DFT results

[r²SCAN+rVV10] C2H18N18 (P-1): energy above the convex hull = 263 meV/atom, E_coh per atom = 3.77 eV per atom, crystallographic density D_x = 1.55 g/cc
[r²SCAN+rVV10] 1T-palladium diselenide (P-3m1): theoretical band gap = 0.00 eV; vs observed: PdSe2 (layered pentagonal, Pbca): band gap = 0.5 eV (optical transmission and reflection)